Computed values

SnCl3F in C2221 by r2SCAN+rVV10 => calculated density 2.92 g/cm3, energy relative to competing phases 14 meV/atom, atomisation energy per atom 3.22 eV per atom
Ag1 Cl6 Cs2 Y1 in Fm-3m by vdW-DF-cx => calculated density 3.75 g/cm3
A-type Pr2O3 in P-3m1 by r2SCAN meta-GGA => volume per atom 16 Å³/atom; vs experiment: Pr2O3 (P321): volume 15.40 Å³/atom (diffraction)
Cu1 Li1 P1 in P4/nmm by r2SCAN meta-GGA => total magnetic moment per atom 0.0 μ_B/atom
Br2 F1 Ge1 K1 in P21/m by HSE06 hybrid DFT => calculated minimum direct band gap 4.45 eV
Cl2 N1 O1 Zr2 in R3m by r2SCAN+rVV10 => formation energy -2.5 eV per atom
Ge2 Pb1 Sn1 Te4 in R3m by r2SCAN+rVV10 => calculated density 6.78 g/cm3, energy relative to competing phases 35 meV/atom, atomisation energy per atom 3.28 eV per atom
ScPt2In in Fm-3m by r2SCAN, from the optical spectrum => intraband plasma frequency 6.45 eV
Cd1 O3 Zr1 in R3c by r2SCAN meta-GGA => total magnetic moment per atom 0.0 μ_B/atom
CsLiCl2 in P4/nmm by r2SCAN+rVV10, Reuss's bound at 300 K => Reuss bulk modulus K_R at 300 K (r2SCAN) 18.3 GPa
Ge4 K1 La1 in P-3m1 by r2SCAN meta-GGA => calculated density 4.96 g/cm3, energy relative to competing phases -15 meV/atom, atomisation energy per atom 3.87 eV per atom, density of states at the Fermi level 0.07 per eV per atom
TlSe-type In0.5Ga0.5Te by r2SCAN+rVV10 => bandwidth of hyperbolic dispersion 0.00 eV, CIELAB chroma 5, CIELAB lightness 74, CIELAB a* 0.00, color coordinate b* -5, planar-surface α_s 57 %
TiSe2 in R-3m by r2SCAN+D4 => total magnetic moment per atom 0.0 μ_B/atom
Ga5 Se6 Zn1 in P-3m1 by r2SCAN+D4 => formation energy -0.7 eV per atom
B6 Ho2 Ni3 in Cmmm by r2SCAN meta-GGA (remark: 4f moments left out; the magnetic order is undecided) => largest atomic magnetic moment 0.30 μB, magnetic polarization J 0.06 T, magnitude of the spin polarization at the Fermi level 17 %, min(E_non-FM) − E_FM 4 meV per magnetic atom
Li3 S4 Sb1 in Pmn21 by HSE06 hybrid DFT => calculated minimum direct band gap 3.42 eV
Ba1 Mo2 P2 in Immm by DFT (PBEsol) => logarithmic average phonon frequency ω_log 17.9 meV, λ_ep⟨(ħω)²⟩ 160 meV²
Ca1 H1 I1 Se1 in Pmn21 by r2SCAN+rVV10 => pressure coefficient of the mean refractive index 27.70 10⁻³ per GPa, maximum stress-optic constant C 15.86 per TPa, highest AO figure of merit for longitudinal acoustic waves 30.8 10⁻¹⁵ s³/kg, maximum Brillouin figure of merit n⁷p²/(ρv) 554.1 10⁻⁹ m² s/kg
Ba5Zr5Ge2S19 in P21 by r2SCAN meta-GGA => formation energy -1.8 eV per atom
Al1 F4 Na1 in Cmc21 by r2SCAN+rVV10 => calculated density 3.01 g/cm3, atomisation energy per atom 5.05 eV per atom
F2 Hg1 in P-421m by HSE06 hybrid DFT => calculated minimum direct band gap 2.88 eV
La2 Sn1 Te5 Tl2 in Cm by r2SCAN+rVV10 => lowest optical phonon frequency ω_opt(Γ) 33 cm-1, frequency of the highest phonon mode 156 cm-1
Br1 Te1 Y1 in Pmmn by HSE06 hybrid DFT => calculated band gap 2.0 eV
LaMg3 in Fm-3m by r2SCAN meta-GGA => minimum over directions of the r2SCAN phonon-limited resistivity ρ at 300 K 20.24 uOhm cm